crystal & space group & case & theory & remark & result & observed \\
\hline
Fe4 P12 Pr1 & Im3̄ & - & AM05 & - & cell volume per atom 14 Å3/atom & volume 14.03 Å³/atom (diffraction) \\
copper metaborate CuB₂O₄ & - & - & r2SCAN & - & cell volume per atom 9 Å3/atom & volume 8.82 Å³/atom (diffraction) \\
siderite (FeCO3) & R-3c & - & RPBE & - & theoretical energy gap 0.5 eV & - \\
Sb2O3 & Fd-3m & - & revPBE+D3 & - & formation energy -1.2 eV per atom & formation enthalpy -336.8 kcal/mol for Sb4O6, or -1.461 eV/atom (senarmontite, cubic) \\
monoclinic Cu₂GeS₃ & - & - & r²SCAN+D4 & - & unit-cell parameter a 6.394 Å; unit cell dimension b 11.167 Å; c 6.413 Å; angle between the a and c axes 109.02 ° & a = 6.439, b = 11.316, c = 6.416 Å (powder XRD, on the paper's own axes) \\
Cr1 Si1 & P2₁3 & - & BEEF-vdW & - & formation energy -0.3 eV per atom & formation enthalpy -53.3 kJ/mol, or -0.276 eV/atom (298 K, Knudsen effusion mass spectrometry) \\
CuCrO2 & R-3m & - & PBEsol & in its own antiferromagnetic order & net magnetization 0.0 μB/atom & - \\
SeCl4 & C2/c & - & vdW-DF3-opt2 & - & cell volume per atom 26 Å3/atom & volume 27.18 Å³/atom (diffraction) \\
IrO2 & P42/mnm & - & r2SCAN & - & energy of cohesion 5.22 eV per atom & cohesive energy 4.6736 eV per atom (tetragonal, 0 K) \\
matlockite-type BaClF & P4/nmm & - & BLYP & - & theoretical energy gap 5.5 eV & - \\
alpha-Sn & Fd-3m & on the r2SCAN structure & HLE17 & - & theoretical energy gap 0.0 eV & band gap 0 eV (at an unstated temperature) \\
malayaite (CaSnSiO₅) & - & - & HSEsol & - & unit-cell parameter a 6.646 Å; unit cell dimension b 8.835 Å; c 7.131 Å; angle between the a and c axes 113.52 ° & a = 6.668 Å (X-ray diffraction, on the paper's own axes) \\
ilmenite-type CoTiO₃ & - & - & r²SCANh & - & cell volume per atom 10 Å3/atom & volume 10.27 Å³/atom (diffraction) \\
anglesite (PbSO₄) & - & - & HSEsol & - & optical permittivity ε_opt 3.42 & - \\
alpha-Li₂O & - & - & SCAN & - & elastic constant C33 225 GPa; elastic constant C44 63.3 GPa; elastic constant C66 63.3 GPa & C44 59 GPa (300 K, inelastic neutron scattering) \\
Mn3 S12 Sb4 Sm2 & C2/m & - & HSE06 & 4f levels left out & theoretical energy gap 1.8 eV & optical gap 1.5 eV \\
Ba1 O5 Y2 Zn1 & Pnma & - & B3LYP & - & cell volume per atom 14 Å3/atom & volume 13.81 Å³/atom (diffraction) \\
L12 Pd₃Sn & - & - & B3LYP & - & unit-cell parameter a 4.077 Å & a = 3.974 Å (polycrystal, powder XRD) \\
crednerite CuMnO₂ & - & - & PBE+U & - & Mn spin moment 3.48 Bohr magnetons & ordered moment 3.03 μB (for Mn, roughly, at 4 K, by neutron diffraction, on a powder) \\
o-SiP & - & at the r2SCAN+rVV10 geometry & G0W0@HSE06 & - & theoretical smallest direct band-gap energy Eg,dir 2.39 eV & band gap 1.71 eV \\
Ce2O3 & P-3m1 & - & r2SCAN & - & Ce spin moment 0.90 Bohr magnetons & - \\
antifluorite Mg₂Ge & Fm3̄m & - & vdW-DF-cx & - & formation energy -0.3 eV per atom & formation enthalpy -120 kJ/mol (most negative of the published measurements) \\
spinel LiTi₂O₄ & - & - & rVV10 & without LO-TO splitting & highest optical phonon frequency at Γ 613 cm⁻¹ & LiTi2O4 (Fd-3m): highest zone-centre phonon 625.4 cm⁻¹ (film, 294 K, polarised Raman scattering) \\
tetragonal TlS & I4/mcm & - & PBEsol & - & cell volume per atom 25 Å3/atom & volume 25.76 Å³/atom (diffraction) \\
I1 Na1 & Fm3̄m & - & HSE06 & - & theoretical energy gap 4.7 eV & band gap 5.9 eV (300 K, Tl-activated scintillator) \\
galena (PbS) & Fm3̄m & at the r2SCAN+rVV10 geometry & r2SCAN & of the electrons alone, at long wavelengths & refractive index 3.79; optical birefringence 0.000 & refractive index 3.9 (at 589 nm) \\
chalcopyrite CuInS₂ & - & - & PBEsol & - & cell volume per atom 21 Å3/atom & volume 21.22 Å³/atom (diffraction) \\
beta-NbPt₃ & - & - & r²SCAN+D3 & - & formation energy -0.7 eV per atom & - \\
seligmannite PbCuAsS₃ & - & - & HSE06+D3 & - & cell volume per atom 21 Å3/atom & volume 22.44 Å³/atom (diffraction) \\
CaNb2O6 & Pbcn & - & PET-MAD (a learned potential that was trained on r²SCAN), at its own relaxed structure and not DFT's & - & cell volume per atom 13 Å3/atom & volume 12.41 Å³/atom (diffraction) \\
antifluorite Li₂Se & - & - & revPBE+D3 & - & formation energy -1.3 eV per atom & formation enthalpy -434.1 kJ/mol (298.15 K) \\
α-BiB₃O₆ & - & - & HSEsol & - & shear modulus (isotropic average) 30.2 GPa; polycrystalline Young's modulus E 75.6 GPa; Poisson's ratio (polycrystalline average) 0.252; elastic constant C11 209 GPa; elastic constant C12 68.7 GPa; elastic constant C13 66.7 GPa & - \\